| crystal | symmetry | case | method | remark | result | experiment |
|---|---|---|---|---|---|---|
| KSnAs | No. 186 | - | HSE06+D3 | - | calculated least direct gap 1.17 eV; calculated band gap with spin-orbit coupling 1.12 eV; density 4.35 g/cm³; energy above competing phases -30 meV/atom | band gap 0.65 eV (powder, diffuse reflectance) |
| chalcopyrite MgGeP₂ | - | - | r²SCAN | - | density 2.99 g/cm³; energy above competing phases 5 meV/atom; cohesive energy 3.50 eV/atom | MgGeP2 (sphalerite, F-43m): density 2.92 g/cm³ (298 K, X-ray) |
| A-type Dy₂O₃ | - | - | r²SCAN | - | bulk modulus 158 GPa | Dy2O3 (Ia-3): bulk modulus 150 GPa (293 K) |
| Zr₃Tc₂In | No. 164 | - | r²SCAN+rVV10 | - | bulk modulus 155 GPa | - |
| Th₂S₃ | No. 62 | - | r²SCAN | - | shear modulus 48 GPa; Young's modulus 124 GPa | - |
| BaYCuTe₃ | No. 63 | - | HSE06 | - | calculated least direct gap 1.50 eV | - |
| Zn8CrTa15N32 | P1 | - | r²SCAN | - | density 9.35 g/cm³; energy above competing phases 51 meV/atom; cohesive energy 6.08 eV/atom | - |
| Sc₃Ge₂ | No. 127 | interstitial beryllium atom | r²SCAN | in a cell of 20 atoms | binding energy of one added Be atom -1.24 eV; volume that one added Be atom takes up 12.5 Å³ | - |
| SrGd₂BeO₅ | No. 33 | - | r²SCAN | - | bulk modulus 143 GPa | - |
| HgCdPCl | No. 51 | (001) surface plane | r²SCAN+rVV10 | - | ionization energy 6.0 eV | - |
| La₁₀S₁₉ | No. 86 | - | r²SCAN+rVV10 | - | bulk modulus 79 GPa | - |
| ZrTa2N | P4/nmm | - | r²SCAN | - | density 12.78 g/cm³; energy above competing phases 11 meV/atom; cohesive energy 7.57 eV/atom; states at Fermi level 0.72 per eV per atom | - |